1. fluorite-type nickel disilicide: GGA-PBE volume 13.4 Å³/atom; vs observed: volume 13.17 Å³/atom (diffraction)
2. hexagonal Ga2Y [P6/mmm, hexagonal]: r²SCAN volume 20.8 Å³/atom; vs observed: volume 21.10 Å³/atom (diffraction)
3. 6H-silicon carbide: GFN1-xTB (tight binding) volume 11.3 Å³/atom; vs observed: volume 10.36 Å³/atom (6-layer polytype, diffraction)
4. tetragonal ordered In0.5Ga0.5N [P-4m2, tetragonal], +2.4% axial strain in the [001] direction: GFN1-xTB (tight binding) volume 14.9 Å³/atom
5. tetragonal ordered Al0.5Ga0.5P [P-4m2, tetragonal]: LDA volume 19.8 Å³/atom
6. D022 titanium trialuminide, +1% axial strain in the [110] direction: GGA-PBE volume 16.1 Å³/atom
7. SrAlGeH [P3m1]: LDA volume 18.2 Å³/atom
8. B2AsSb [P-4m2], +2% biaxial strain in the (100) plane: PET-OMat-S (machine-learned potential) volume 16.7 Å³/atom
9. CsCl-type MgPd [Pm-3m]: MS2 volume 15.6 Å³/atom; vs observed: volume 15.19 Å³/atom (diffraction)
10. rhombohedral zinc telluride [R3m, rhombohedral]: PET-OMAD-S (machine-learned potential) volume 28.0 Å³/atom; vs observed: ZnTe (F-43m): volume 28.08 Å³/atom (diffraction)
11. ZrW2 [Fd-3m], +0.5% biaxial strain in the (110) plane: EAM (force field) volume 18.6 Å³/atom; vs observed: unstrained ZrW2 (Fd-3m): volume 18.51 Å³/atom (diffraction)
12. TiMoC [I-4m2]: GGA-PBEsol volume 12.6 Å³/atom